Calculated properties

DFT-PBEsol gives Ni2Cu3Al3 [C2/m, #12] (-1.5% equibiaxial strain in (010)) a volume of 12.0 Å³/atom.
DFT-PBEsol predicts that FeCrSi2 [P21] (-1.5% uniaxial strain along [100]) has a volume of 11.2 Å³/atom.
PET-OMat-S (machine-learned potential) predicts that Ge6SSe3Te2 [C2/m, #12] has a volume of 24.1 Å³/atom.
As measured, unstrained AlSb (F-43m) has a volume of 28.86 Å³/atom (diffraction). DFT-PBEsol gives AlSb [F-43m, #216] (+1% equibiaxial strain in (111)) a volume of 29.8 Å³/atom.
SevenNet-0 (machine-learned potential) gives MnZnSb2O7 [C2, #5] ([010] axis strained uniaxially by -1.6%) a volume of 14.9 Å³/atom.
PET-OMat-S (machine-learned potential) gives B2 ErZn ([110] axis strained uniaxially by +2%) a volume of 22.3 Å³/atom.
DFT-PBE predicts that ordered Hf0.5Zr0.5N [P-3m1, #164] (P-3m1 chemical order, 25% hetero-pairs) has a volume of 11.9 Å³/atom.
PET-OMAD-S (machine-learned potential) predicts that ordered Si0.5Ge0.5 [P63/mmc, #194] has a volume of 17.6 Å³/atom.
PET-OMat-S (machine-learned potential) predicts that LiAu2 [P6/mmm] has a volume of 17.9 Å³/atom.
DFT-r2SCAN gives ordered In0.5Ga0.5Bi [P3m1, #156] a volume of 35.4 Å³/atom.
SCAN gives Al3AsSb2 [I-4m2, #119] a volume of 27.1 Å³/atom.
SevenNet-0 (machine-learned potential) predicts that Pd2CoNi [P-6m2] has a volume of 13.5 Å³/atom.